At the DFT (PBEsol) level, cubic Pb2FeBiO6 (Fm-3m) (pressurized to 4 GPa) shows a net magnetization of 0.29 μB/atom.
According to SevenNet-l3i5 (machine-learned potential), hexagonal Zr10Al3Sb3 (P-62m) (biaxially strained by -1.2% in the (0001) plane) has an E_strain of 3.418 meV per atom and a mean in-plane stress (negative in compression) of -2.135 GPa.
At the HSEsol level, a 2D sheet of Sb2Te3 (strained -1.5% along both in-plane axes) shows an ionization potential (IP) of 5.17 eV.
According to PW91, hexagonal ScV2N2Br (P-6m2) has a formation energy from the elements of -1.19 eV per atom.
At the PET-OMat-S (machine-learned potential) level, orthorhombic ScPb2TaO6 (Amm2) (biaxially strained by +2% in the (001) plane) shows a lowest zone-centre optic mode frequency (negative when imaginary) of 33.87 cm^-1.
As measured, Ag2O (Pn-3m) has a highest zone-centre phonon of 540 cm⁻¹ (powder, 300 K, far-infrared absorption). At the BLYP level, cuprite-type Ag2O (remark: without LO-TO splitting) shows a highest optical phonon frequency at Γ of 482 cm^-1.
According to rSCAN, Co2Ni6Si3Ge (P3m1) (at 15 GPa) has a DOS within ~0.4 eV of EF of 0.565 states/eV per atom.
According to DFT (PBE), rhombohedral CaHfNP (R3m) has an a-axis lattice constant of 3.504 Å, a lattice parameter c of 18.79 Å, a density ρ of 6.573 g/cm3 and a mean nearest-neighbor separation of 2.447 Å.
At the DFT (PBEsol) level, ScAlB2N4 (P3m1) shows a volume of 9.0 A^3/atom.
Experimentally, unstrained CsAgF3 (tetragonal distorted perovskite, I4/mcm) has a = 6.489, c = 8.52 Å. According to DFT (r2SCAN), tetragonal CsAgF3 (I4/mcm) (biaxially strained by -2.4% in the (100) plane) has a lattice parameter c of 8.519 Å, a density ρ of 5.779 g/cm3, a mean nearest-neighbor separation of 2.306 Å, a d_min(Ag–first shell) of 2.104 Å, a longest Ag–X distance (X = first-shell neighbor) of 2.130 Å and a strain perpendicular to the (100) plane of 2.837 %.
According to hybrid DFT (HSE06), MgHgAsBr (P3m1) has a theoretical smallest direct gap of 0.624 eV.
Experiment gives unstrained Os (P63/mmc) a volume of 13.99 Å³/atom (diffraction). At the DFT-LDA level, hexagonal close-packed Os (biaxially strained by +2.25% in the (0001) plane) shows a volume of 14.0 A^3/atom.
Measurements on BaO (phase not stated) find a band gap of 3.98 eV (2 K, direct, at X). According to DFT-LDA, tetragonal BaO (P4/nmm) has a theoretical band gap of 3.41 eV.
Measurements on TlCl (Pm-3m) find a smallest direct gap of 3.41 eV (CsCl structure, 4.2 K, X6+ to X6-). According to GW (G0W0@PBE), CsCl-type TlCl has a theoretical smallest direct gap of 3.425 eV.
Measurements on unstrained ScRu (B2, Pm-3m) find a Young's modulus of 155 GPa. At the DFT (PBE) level, ScRu (Pm-3m) (on the lattice of ScPt) shows a DOS within ~0.2 eV of EF of 1.083 states/eV per atom, a mean Fermi velocity ⟨vF⟩ of 4.542 10⁵ m/s, a Voigt–Reuss–Hill shear modulus of 40.18 GPa, a Young's modulus (Voigt–Reuss–Hill average) of 106.2 GPa, a single-crystal elastic constant C11 of 178.9 GPa and a single-crystal elastic constant C12 of 58.60 GPa.
According to DFT (PBE), tetragonal MnCoAs (P4/nmm) (biaxially strained by +2% in the (001) plane) has a theoretical band gap of 0.00 eV.
At the SevenNet-l3i5 (machine-learned potential) level, cubic LaAlO3 (Pm-3m) (-4.5% uniaxial strain along [111], other dimensions held) shows an E_strain of 29.15 meV per atom and a σ_uniaxial (tensile > 0) of -19.46 GPa.
According to DFT (PBE), tetragonal YCo9Al2 (I41/amd) has a maximum local spin moment of 1.300 μ_B.
Experimentally, unstrained CaCl2 (deformed rutile, Pnnm) has a static permittivity of 10.5. At the DFT (PBEsol) level, CaCl2 (Fm-3m) (+3% biaxial strain in the (001) plane, other dimensions held) shows a static relative permittivity of 12.5.
At the HSE06@PBE level, hexagonal Cs3AuTe (P63/mmc) (pressurized to 4 GPa) shows a theoretical smallest direct gap of 0.896 eV.
In experiments on Sn (Fd-3m), the Debye temperature is 210 K (gray, calorimetric, low-temperature limit). In experiments on Sn (I41/amd), the Vickers hardness is 0.0696 GPa (polycrystal, load 0.49 N, Vickers microhardness) and the transverse speed of sound is 1.67 km/s (polycrystal, 295 K). In experiments on Sn (phase not stated), the longitudinal speed of sound is 3.32 km/s (plate (bulk) velocity). In experiments on Sn (tetragonal, I41/amd), the Poisson's ratio is 0.33 (298 K). At the DFT-LDA level, alpha-Sn (Fd-3m) shows a Poisson's ratio (Voigt–Reuss–Hill average) of 0.247, an empirical-model Hv of 4.185 GPa, a longitudinal wave velocity of the polycrystalline aggregate of 3.717 km/s, an isotropic aggregate VS of 2.153 km/s and an elastic Debye temperature θD of 221.9 K.
According to DFT (r2SCAN), monoclinic PbSi3C2Ge2 (Pm) has a density ρ of 5.564 g/cm3, a mean nearest-neighbor separation of 2.049 Å, an a-axis lattice constant of 5.178 Å, a unit-cell parameter b of 3.633 Å, a lattice parameter c of 7.310 Å and a lattice parameter β (conventional cell) of 91.15 deg.
According to rVV10, WMoSTe3 (P3m1) (+1.2% shear strain between [11-20] and [0001]) has a theoretical band gap of 0.34 eV.
According to PBE+D4, trigonal Al2NP (P3m1) has a DOS within ~0.2 eV of EF of 0.257 states/eV per atom.